Calculated properties

According to SCAN, wurtzite CdS (P6_3mc) has a computed band gap of 1.57 eV. Experiment gives it a band gap of 2.42 eV.

According to HSE06@PBE, ZnTe (F-43m) (at 3 GPa) has a computed band gap of 2.50 eV. As measured, ZnTe (cubic, F-43m) at ambient pressure has a band gap of 2.28 eV (300 K, direct).

According to HSE, SiC (P3m1) (uniaxial strain ε = -1% along [1-100]) has a computed band gap of 1.39 eV. As measured, unstrained SiC (phase not stated) has a band gap of 2.3 eV (298 K, one of two polymorphs).

At the GGA-PBE level, InGaN2 (P3m1) shows a computed band gap of 0.35 eV. As measured, In0.5Ga0.5N (alloy, wurtzite, P63mc) has a band gap of 1.75 eV (film, 295 K, optical absorption).

At the GGA-PBE level, fcc Pd (pressurized to 5 GPa) shows a computed band gap of 0.00 eV. As measured, Pd (Fm-3m) at ambient pressure has a band gap of 0 eV (a metal, no gap).

According to LAK, A15 Nb3Ga (Pm-3n) (lattice parameters set to Nb3Sn values) has a computed band gap of 0.00 eV. Experimentally, unstrained Nb3Ga (A15, Pm-3n) has a band gap of 0 eV (a metal, no gap).

At the r²SCAN level, Mn2B (I4/mcm) shows a computed band gap of 0.00 eV. Measurements on Mn2B (phase not stated) find a band gap of 0 eV (a metal, no gap).

At the PW91 level, rock salt NbC (Fm-3m) (uniaxial strain ε = +0.75% along [001]) shows a computed band gap of 0.00 eV. Experiment gives unstrained NbC (NaCl type, Fm-3m) a band gap of 0 eV (a metal, no gap).

At the GGA-PBEsol level, WMo2 (I4/mmm) (lattice parameters set to TiMo2 values) shows a computed band gap of 0.00 eV.

At the HSE06@PBE level, α-KHF2 (pressurized to 16 GPa) shows a computed band gap of 10.74 eV.

At the PBEsol0 level, K2CuP (Cmcm) shows a computed band gap of 2.48 eV.

At the HSE06@PBE level, Li2ClF (P4/mmm) shows a computed band gap of 7.87 eV.